BrCdNO3 (#33); r2SCAN+rVV10; static dielectric constant 7.1
B2CsNbO6 (#31); DFT (r2SCAN); static dielectric constant 9.6
trigonal magnesium antimonide; r2SCAN+rVV10; static dielectric constant 25.2
AlF12Mg2Na5 (#146); DFT (r2SCAN); static dielectric constant 6.8
AsMg4O14V3 (#8); DFT (r2SCAN); static dielectric constant 19.7
O6SnTi2 (#15); DFT (r2SCAN); static dielectric constant 28.8
BiO8P2Sm (#4); DFT (r2SCAN); static dielectric constant 21.2
BBeF5 (#9); r2SCAN+rVV10; static dielectric constant 3.4
lithium molybdate (Li2MoO4) (#15); r2SCAN+rVV10; static dielectric constant 13.2 [observed: Li2MoO4 (R-3): static permittivity 5.5 (ceramic, microwave frequency)]
zinc silicate-II; DFT (r2SCAN); static dielectric constant 8.9 [observed: Zn2SiO4 (R-3): static permittivity 6.6 (polycrystal, millimetre-wave dielectric measurement)]
HgNbO3 (#2); r2SCAN+D4; static dielectric constant 21.5
ordered LiI0.5Br0.5 (#99); r2SCAN+D4; static dielectric constant 5.6
magnesium thiocyanate (Mg(SCN)2) (#14); DFT (r2SCAN); static dielectric constant 7.4
ordered Ba0.5Sr0.5O (#166); DFT (r2SCAN); static dielectric constant 28.7
KO3Pa (#62); r2SCAN+rVV10; static dielectric constant 17.3
NaLiZrF6 (P-31m); DFT (r2SCAN); static dielectric constant 7.4
Cs2F6LiY (#225); DFT (r2SCAN); static dielectric constant 12.2
S2Sb2Se (#156); DFT (r2SCAN); static dielectric constant 144.5
Na2S4SnZn (#82); DFT (r2SCAN); static dielectric constant 7.7
TlBi3O4Br2 (Amm2); DFT (r2SCAN); static dielectric constant 27.2
WTe2 (R3m); HSE06+D3; static dielectric constant 16.0
I2Pb3Te2 (#166); r2SCAN+rVV10; static dielectric constant 54.3
Al2CaTe4 (#82); r2SCAN+rVV10; static dielectric constant 11.1
Ca2(CN2)F2 (P-1); hybrid DFT (HSE06); static dielectric constant 8.4
Br3ClLi2O4 (#3); r2SCAN+rVV10; static dielectric constant 5.6
SSb2Se2 (#11); DFT (r2SCAN); static dielectric constant 64.6
BaKP (#62); r2SCAN+rVV10; static dielectric constant 9.7
OSb2Sr4 (#107); DFT (r2SCAN); static dielectric constant 27.9
Rb2TiAs2 (Ibam); r2SCAN+rVV10; static dielectric constant 14.8
thortveitite-type zinc pyrophosphate; hybrid DFT (HSE06); static dielectric constant 17.7 [observed: Zn2P2O7 (α, C2/c): static permittivity 7.5 (ceramic, at microwave frequencies, sintered at 875 C for 2 h)]
I7KLi6 (#36); r2SCAN+rVV10; static dielectric constant 4.9
La2N3OTa (#107); DFT (r2SCAN); static dielectric constant 75.1